DFT results

Formula  Space group  Case  measured  Theory  Remark  Result
Al6Au5Ag3  Amm2, orthorhombic  -  -  mBEEF  -  density of states within about 0.4 eV of the Fermi energy 0.201 states/eV per atom
CsCl-type CuBe  -  Be-site Si (SiBe), 1 in 16  -  r²SCAN  -  lattice constant a 2.688 angstrom; average distance from the dopant site to its 8 nearest neighbors 2.373 angstrom; volumetric strain based on volume per atom 1.553 %
InSiTe3  P-31m  B substituting for Si, 1 in 6  -  r2SCAN+D3(BJ)  doubtful  ΔE_sub 1.1 eV
VPd3  Pm-3m  Y substituting for Pd, 1 in 24  -  LDA  doubtful: it includes the strain energy of another functional's geometry  ΔE_sub 0.5 eV
ordered Cd0.75Hg0.25Se0.25Te0.75(0 1 0) surface  Cm, monoclinic  9.1 Å film  -  HSE06  -  computed smallest direct gap 1.850 eV
In3AlSb3As  Pm  -  -  PET-OMAD-S (machine-learned potential)  -  bulk modulus B0 45 GPa
Ru5Sc6Ge  Immm, orthorhombic  -  -  optPBE-vdW  doubtful: it includes the strain energy of another functional's geometry  heat of formation -0.6 eV per atom
Nb2MoSe6  C2/m  -  -  LDA  doubtful: it includes the strain energy of another functional's geometry  heat of formation -0.7 eV per atom
Ga2S3  Cm, monoclinic  -  Ga2S3 (monoclinic, Cc): band gap = 3.05 eV (single crystal, 300 K, thermoreflectance)  HSEsol  -  computed smallest direct gap 2.498 eV
SnPb6S7  R-3, rhombohedral  S-site Se (SeS) (next to 5 Pb and 1 Sn), 7.14% Se  -  HSE06  -  average distance from the dopant site to its 6 nearest neighbors 3.040 angstrom
ordered Mg0.5Cd1.5Pt3Si  R3m, rhombohedral  -  -  SevenNet-0 (machine-learned potential)  -  atomic volume 17 A^3/atom
AuRh4Ti3  R-3m, rhombohedral  -  -  r²SCAN  -  lattice constant a 4.369 angstrom; lattice constant c 21.55 angstrom
Ge3Te4(1 1 0) surface  C2/m, monoclinic  11.4 Å film  -  r²SCAN  -  surface energy 0.2 J/m2
Pb2CdS3  Cmcm  (001) surface, 5.8 Å film  -  PET-OMAD-S (machine-learned potential)  -  surface energy 0.2 J/m2
NiTe(11-20) surface  R3m, rhombohedral  5.2 Å film  -  optB88-vdW  -  computed bandgap energy 0.0 eV
AuSrSi  P63/mmc, hexagonal  -  -  PBEsol  doubtful  density of states within about 0.4 eV of the Fermi energy 0.595 states/eV per atom
FeSrBa2O6  I4/m, tetragonal  -  -  HSE06  doubtful: it includes the strain energy of another functional's geometry  heat of formation -2.0 eV per atom
Zn3Pd(1 0 0) surface  I4/mmm, tetragonal  3.7 Å film  -  r2SCAN+SOC  doubtful: it includes the strain energy of another functional's geometry  surface energy 1.4 J/m2
Ag5F6  C2/m, monoclinic  neutral Ag vacancy (VAg) (site 2 of 3), 33-atom cell  -  PBEsol  -  density of states within about 0.4 eV of the Fermi energy 0.483 states/eV per atom
Nb2Sn3S7Se3  Cm  sheet, 1 layer  -  HISS  doubtful: this k-mesh is coarse for a metal  ionization potential (IP) 6.0 eV
Hf4ZrC5  I4/mmm  (110) surface, 4.6 Å film  -  HSE06  doubtful: it includes the strain energy of another functional's geometry  surface energy 1.9 J/m2
Ta2Te2Se  C2/m, monoclinic  2D sheet, 1 layer  -  rVV10  -  density of states within about 0.2 eV of the Fermi energy 0.468 states/eV per atom
Ga4Pd3PtCa2  C222, orthorhombic  Ga-site Cd (CdGa) (site 2 of 3), 1 in 12  -  LDA  doubtful: it includes the strain energy of another functional's geometry  ΔE_sub 0.6 eV
CdSiPAs  Cc  -  -  PET-OMat-S (machine-learned potential)  -  atomic volume 23 A^3/atom